First-principles data

sX-LDA run on Cd4NaP3 in R-3m, (11-20)-oriented surface, thickness t = 6.5 Å finished: theoretical lowest direct band-gap energy E_dir = 0.241 eV
PBEsol run on Ba2SnBi2 in Cmc21, (100) surface, 7.0 Å film (remark: doubtful: the gap is so narrow that the bands may be crossed or inverted) finished: theoretical lowest direct band-gap energy E_dir = 0.047 eV
LDA run on Sn2HfSiO8 in Immm, (010)-oriented surface, thickness t = 9.8 Å finished: theoretical lowest direct band-gap energy E_dir = 1.087 eV
HISS+SOC run on HgPbBaO2Br2 in Cm, (010)-oriented surface, thickness t = 4.1 Å finished: theoretical lowest direct band-gap energy E_dir = 4.529 eV
LDA run on Sn4PbSe5 in C2/m, (100)-oriented surface, thickness t = 12.2 Å (remark: doubtful: the cells may differ in a second way, such as a distortion that only some of them made, so their differences needn't come from the stated change) finished: theoretical lowest direct band-gap energy E_dir = 0.782 eV
HSE06 run on CaZnP in C2/m, (110) surface, 7.4 Å film finished: theoretical lowest direct band-gap energy E_dir = 0.302 eV
r2SCAN+SOC run on BiLuO4 in P2/c, (001)-oriented surface, thickness t = 10.8 Å finished: theoretical lowest direct band-gap energy E_dir = 1.347 eV
HSE06 run on TlRbS in P3m1, (11-20)-oriented surface, thickness t = 8.6 Å finished: theoretical lowest direct band-gap energy E_dir = 2.374 eV
PBEsol+D3(BJ) run on BeBaPH in P3m1 finished: theoretical lowest direct band-gap energy E_dir = 2.104 eV
evGW0@r2SCAN run on LiH2N in C2/c finished: theoretical lowest direct band-gap energy E_dir = 5.472 eV
HSE12s run on SrSiO3 in Pna21, (010) surface, 5.6 Å film finished: theoretical lowest direct band-gap energy E_dir = 5.237 eV
HSE06 run on Al5PAsSb3 in R3m finished: theoretical lowest direct band-gap energy E_dir = 1.030 eV, hole conductivity effective mass (directional harmonic mean) = 0.243 m₀
HSE03 run on NaAsS2 in C2/c, (100)-oriented surface, thickness t = 13.2 Å finished: theoretical lowest direct band-gap energy E_dir = 2.185 eV [lab value: bulk NaAsS2 (P21/c): band gap 2.23 eV]
PBEsol run on WTi2CaO8 in C2/m, (100)-oriented surface, thickness t = 7.0 Å finished: theoretical lowest direct band-gap energy E_dir = 2.963 eV
GW (G0W0@r2SCAN) run on CsGaBr4 in Pnma, (100) surface, 6.1 Å film finished: theoretical lowest direct band-gap energy E_dir = 7.930 eV
LDA run on CdBeSSe in P3m1 finished: theoretical lowest direct band-gap energy E_dir = 0.932 eV
sX-LDA run on Al2PAs in Pca2_1 finished: theoretical lowest direct band-gap energy E_dir = 1.003 eV
HSE06 run on CsPb2Cl5 in Immm, (100) surface, 4.3 Å film finished: theoretical lowest direct band-gap energy E_dir = 4.780 eV
PBEsol run on AlGaTe3 in Cc, (010)-oriented surface, thickness t = 18.9 Å finished: theoretical lowest direct band-gap energy E_dir = 1.072 eV
HSE06+D3 run on MgSb2F8 in C2/m finished: theoretical lowest direct band-gap energy E_dir = 6.270 eV, hole conductivity effective mass (directional harmonic mean) = 3.025 m₀
HISS run on Y3CuO6 in P-1, (110) surface, 5.8 Å film finished: theoretical lowest direct band-gap energy E_dir = 3.224 eV
r2SCAN+rVV10 run on BiNa2Rb in Pmmn, (010)-oriented surface, thickness t = 10.8 Å finished: theoretical lowest direct band-gap energy E_dir = 0.477 eV
r²SCAN run on Pb4S3Se in P21/m, (100) surface, 7.9 Å film finished: theoretical lowest direct band-gap energy E_dir = 1.561 eV
WC run on LaIn3Bi2 in C2/c, (001) surface, 4.6 Å film (remark: doubtful: the gap is so narrow that the bands may be crossed or inverted) finished: theoretical lowest direct band-gap energy E_dir = 0.220 eV